Calculated properties

YZnIn (P-62m) by PBEsol => volume per atom 21.9 Å3/atom
Ba3Ti2O7 (Imm2) by r2SCAN => volume per atom 14.3 Å3/atom
zinc metagermanate (ZnGeO$_3$) (R$\bar{3}$c, rhombohedral) by HSE06+BSE => real part of the complex refractive index at 589 nm with excitonic effects 2.082
AlIn (Amm2, orthorhombic) by PBEsol => average DOS within approximately ±0.4 eV of the Fermi level 0.466 states/eV per atom, configurational energy (Pmma ordering taken as zero) 11.44 meV atom⁻¹
ZrV$_2$C$_2$ (Immm, orthorhombic) by HSE06 (remark: without LO-TO splitting) => ω$_{max}$(Γ) 698 1/cm
ZnFe$_2$Se$_4$ (C2/m, monoclinic) by LDA => formation energy per atom -0.25 eV atom⁻¹
C$_3$I$_3$N$_3$ (R$\bar{3}$c, rhombohedral), at 3 GPa by SOGGA => conduction-band effective mass 0.89 mₑ
LiTaPtZn (F$\bar{4}$3m, cubic) by HSE06 => formation energy per atom -0.54 eV atom⁻¹
Pb3SeTe2 (P-3m1) by LDA => formation energy per atom -0.41 eV atom⁻¹
NaMn$_3$O$_6$ (C2/m, monoclinic) by PBEsol+U+SOC => maximum atom-resolved spin moment 3.427 μ_B, highest atom-resolved orbital moment m$_L$ in absolute value 0.015 μ_B
Rh$_3$Ni$_3$Ru$_2$Al$_8$ (P4/mmm, tetragonal) by PET-OMat-S (machine-learned potential) => incompressibility 181 GPa
La$_2$PtAuGa$_4$Al$_8$ (I4/mmm, tetragonal) by PBEsol => volume per atom 18.9 Å3/atom
wurtz-kesterite Ag$_2$ZnSiS$_4$, -1.5% uniaxial strain along [010] by PBEsol => orientationally averaged effective hole mass (harmonic average) 0.790 mₑ, total energy per atom referenced to zero strain 0.849 meV atom⁻¹, uniaxial stress (tension positive) -0.834 GPa
In5N2As2Sb (R3m), -2% uniaxial strain along [0001] by r2SCAN => unit-cell edge length a 4.057 Å, length of lattice vector c 50.19 Å, mass per unit volume 6.083 g/cc, mean nearest-neighbour (NN) spacing 2.373 Å, min. Sb–1NN distance 2.745 Å, first-shell Sb bond distance (max.) 2.798 Å
Ce2Cu2O2TeS (Imma) by SOGGA => maximum atom-resolved spin moment 0.881 μ_B
Zn$_2$Si$_2$P$_3$Sb (C2, monoclinic) by HSE06 => conduction-band effective mass 0.29 mₑ
WC-type niobium(III) nitride by LAK => volume per atom 11.4 Å3/atom; vs experimental value: volume = 10.44 Å³/atom (diffraction)
La$_2$PbHfO$_6$ (R3, rhombohedral) by HSE06 => computed minimum direct band gap 4.267 eV, median ħω of optical transitions 9.022 eV
BaSrGeAs$_2$ (P2$_1$, monoclinic), -0.75% biaxial strain in the (001) plane by MACE-MPA-0 (machine-learned potential) => volume per atom 30.0 Å3/atom
ScGe3S6H3 (R3m) by PBEsol => formation energy per atom -0.23 eV atom⁻¹
cubic antiperovskite Ba$_3$SnO, -3% uniaxial strain along [001] by PBEsol => softest optical mode frequency at q = 0 (negative if unstable) 32.35 1/cm
K$_2$CuAuC$_4$ (P4/mmm, tetragonal), on the lattice of Rb2CuAuC4 by LDA => computed minimum direct band gap 1.897 eV
Ca$_2$CrO$_3$I (P4/nmm, tetragonal) by PBEsol+DMFT => highest long-lived on-site d-electron moment in the paramagnetic (PM) phase 2.882 μ_B, maximum instantaneous local moment of a d shell 3.031 μ_B
LiAg4 (Immm) by optPBE-vdW => formation energy per atom -0.11 eV atom⁻¹
YPd$_5$Al$_4$ (P4/mmm, tetragonal) by rev-vdW-DF2 (remark: doubtful: it includes the strain energy of another functional's geometry) => formation energy per atom -0.85 eV atom⁻¹
Mg$_4$SnSe$_2$Te$_3$ (R3m, rhombohedral) by r2SCAN => volume per atom 25.2 Å3/atom
Cd$_2$Zn$_4$S$_5$Se (P3m1, trigonal) by PET-OMat-S (machine-learned potential) => stiffness matrix element C44 21.39 GPa, ν (Hill average) 0.316, polycrystalline longitudinal sound velocity 4.561 km/s, transverse elastic wave velocity in the polycrystal 2.364 km/s, θ$_D$ from elastic constants 278.5 K
Ti$_3$Sn (Pmmn, orthorhombic), +2% uniaxial strain along [001], other dimensions held by vdW-DF2 => average DOS within approximately ±0.2 eV of the Fermi level 1.182 states/eV per atom
Al2Co (I41/amd) by SG4 => volume per atom 13.6 Å3/atom
Fe$_4$Ir$_2$GaSn (P$\bar{4}$m2, tetragonal), on the lattice of Fe4Ir2GaGe by PBEsol+DMFT => highest long-lived on-site d-electron moment in the paramagnetic (PM) phase 2.593 μ_B, maximum instantaneous local moment of a d shell 2.785 μ_B
cubic Sr2NiWO6 (Fm-3m) by PET-OMat-S (machine-learned potential) => volume per atom 12.8 Å3/atom; vs experimental value: Sr2NiWO6 (I4/m): volume = 12.22 Å³/atom (diffraction)
M-type lutetium orthotantalate, -1% biaxial strain in the (001) plane by PBEsol => conduction-band effective mass 1.48 mₑ